First-principles data

* RaO [Fm-3m]: r2SCAN crystal density 8.54 g/cc, E_compound − E_competing phases -548 meV atom⁻¹, crystal binding energy relative to isolated atoms 4.68 eV/atom
* Hf4Sn2N3 [C2/m]: r2SCAN heat of formation -1.3 eV/atom
* CsSn₂Br₅ [I4/mcm, #140]: r2SCAN+rVV10 modulus of elasticity in shear 9 GPa, tensile modulus 23 GPa
* CuTe [P6₃mc, #186]: r2SCAN+rVV10 mean atomic volume 24 Å3/atom; vs measured: CuTe (Pmmn): volume = 21.37 Å³/atom (diffraction)